Simulation summary

When beta-mercury(II) sulfide (#216) (biaxial ε_∥ = +1.5%, (001) plane) is calculated with r2SCAN, the calculated energy band gap is 0.0 eV. In the lab, HgS (F-43m) shows an optical gap of 0.54 eV (film, absorption edge from transmission and reflection).

We ran HSE06+D3 on C18H16N2S4 (#2) and found that its calculated energy band gap is 1.5 eV.

When Na2TlPO4 (I-42m) is calculated with HSE06, the calculated energy band gap is 4.8 eV.

When Sr2Pd4As3Sb (#115) is calculated with HSE06, the calculated energy band gap is 0.0 eV.

When sodium monouranate (Na2UO4) (#55) ([010]–[100] shear strain: +1.5%) is calculated with r2SCAN, the calculated energy band gap is 2.1 eV.

When CsCr5Se8 (C2/m) is calculated with PBEsol+DMFT, the calculated energy band gap is 0.8 eV.

We ran LDA on gray arsenic (under uniaxial strain of +3% in the [11-20] direction) and found that its calculated energy band gap is 0.0 eV. As measured, unstrained As (amorphous) has a band gap of 1.18 eV (300 K).

When CaCoNiPb2 (#131) is calculated with r2SCAN, the calculated energy band gap is 0.0 eV.

When C11H20N2O3 (#1) (at a pressure of 2 GPa) is calculated with rMS-RPBEl, the calculated energy band gap is 5.2 eV.

We ran DD-r2SCANH on niobium(V) fluoride (NbF5) (#85) (at a pressure of 6 GPa) and found that its calculated energy band gap is 9.4 eV.

We ran vdW-DF-cx on Li9Mg2CoO3 (#164) and found that its calculated energy band gap is 0.0 eV.

We ran r2SCAN+D3(BJ) on elemental bromine (Br) (#69) and found that its calculated energy band gap is 0.2 eV.

We ran DD-RSH-CAM on K2CdTiO4 (#82) ([001]–[110] shear strain: +3.38%) and found that its calculated energy band gap is 6.4 eV.

When Rb2AgTlF6 (Fm-3m) is calculated with HSE06, the calculated energy band gap is 1.9 eV.

When K2MnCl4Br2 (I4/mmm) (-1.2% uniaxial strain along [001]) is calculated with GW (G0W0@r2SCAN), the calculated energy band gap is 2.7 eV.

We ran HSEsol on Ti4InN2S (#187) (biaxially strained by +2.4% in the (11-20) plane, cell otherwise fixed) and found that its calculated energy band gap is 0.0 eV.

We ran HSE06 on Na2SiSe3 (#14) and found that its calculated energy band gap is 3.0 eV.

When PdAu4Ag (F-43m) is calculated with HSE06, the calculated energy band gap is 0.0 eV.

When Pd2Pt6Si (#71) (-1.5% strain along the [010] axis, no transverse cell relaxation) is calculated with r2SCAN, the calculated energy band gap is 0.0 eV.

When CoIr3 (#139) is calculated with HISS, the calculated energy band gap is 0.0 eV.

When PaRu2In (#225) (biaxial ε_∥ = -1.6%, (001) plane) is calculated with rVV10, the calculated energy band gap is 0.0 eV.

When CaPbAl2O5 (#8) is calculated with WC, the calculated energy band gap is 2.1 eV.

We ran SCAN on Mg7Ga (#187) (lattice fixed to that of Mg7Sn) and found that its calculated energy band gap is 0.0 eV.

We ran HSE06 on HfZrSnS6 (#156) and found that its calculated energy band gap is 0.0 eV.

We ran GW (G0W0@PBE) on perovskite KMgF3 (Pm-3m) and found that its calculated energy band gap is 11.4 eV.

When Heusler NbCo2Al (#225) (at a pressure of 8 GPa) is calculated with HSE06, the calculated energy band gap is 0.0 eV.

We ran BEEF-vdW on Zr2HgAl (I4/mmm) and found that its calculated energy band gap is 0.0 eV.

When YLu5Ru4Ni2 (#139) (at a pressure of 1.5 GPa) is calculated with HSE06, the calculated energy band gap is 0.0 eV.

When Ti2FeCo (P4/mmm) (on the lattice of Ti2FeIr) is calculated with PBEsol+DMFT, the calculated energy band gap is 0.0 eV.

When In5AlP4Sb2 (#8) (under uniaxial strain of -0.5% in the [010] direction) is calculated with vdW-DF-C09, the calculated energy band gap is 0.0 eV.

We ran PBEsol0 on InGa5AsSb5 (#156) (+2.4% strain along the [0001] axis, no transverse cell relaxation) and found that its calculated energy band gap is 0.9 eV.

When La2Au4Zn2AlGa (#21) ([100]–[010] shear strain: +3.6%) is calculated with GAM, the calculated energy band gap is 0.0 eV.